Crystal, Symmetry, Method, Elastic tensor component C33 [GPa], Elastic tensor component C44 [GPa], Elastic tensor component C66 [GPa], experiment
CaTiSiO5, C2/c, r2SCANh, 265, 55.5, 74.7, -
dwornikite (NiSO4·H2O), -, r2SCAN+D3, 105, 37.8, 19.3, -
diopside (CaMgSi2O6), C2/c, revPBE, 240, 69.2, 54.8, -
C1 Cr2 Ga1, P63/mmc, MS2, 290, 103, 78.7, -
hcp Os, -, r2SCAN+rVV10, 912, 281, 281, "C33 = 819.9 GPa (single crystal, 300 K), C44 = 259.2 GPa (single crystal, 300 K), C66 = 268 GPa (single crystal)"
Cu6Sn5, C2/c, PBEsol, 148, 35.6, 41.7, -
Ga1 N1, -, revPBE, 342, 87.6, 103, "C33 = 398 GPa (single crystal, 300 K), C44 = 105 GPa (298 K), C66 = 123 GPa (give or take 10)"
rocksalt YbP, -, vdW-DF2, 137, 24.9, 24.9, "C44 = 62 GPa (NaCl structure, single crystal, Brillouin scattering)"
baryte (BaSO4), -, r2SCAN0, 114, 7.5, 26.0, -
Ag, Fm-3m, LAK, 81.3, 30.5, 30.5, "C44 = 46.1 GPa (fcc, 298 K)"
Ga1 P1, -, LDA, 142, 71.1, 71.1, "C44 = 70.47 GPa (single crystal, 300 K)"
B1 BaS, -, BLYP, 78.7, 19.4, 19.4, -
matlockite-type BaClF, -, MS2, 63.6, 20.3, 23.4, "C33 = 65.6 GPa (sound velocities), C44 = 20.4 GPa (sound velocities), C66 = 23.8 GPa (sound velocities)"
Sr(NO3)2, Pa-3, B3LYP, 37.2, 12.5, 12.5, "C44 = 15.9 GPa (293 K, ultrasonic)"
rock-salt LaTe, Fm-3m, vdW-DF-cx, 164, 7.5, 7.5, -
Cd1 Te1, -, BLYP, 40.2, 17.8, 17.8, "C44 = 20.44 GPa (single crystal, 293 K, ultrasonic)"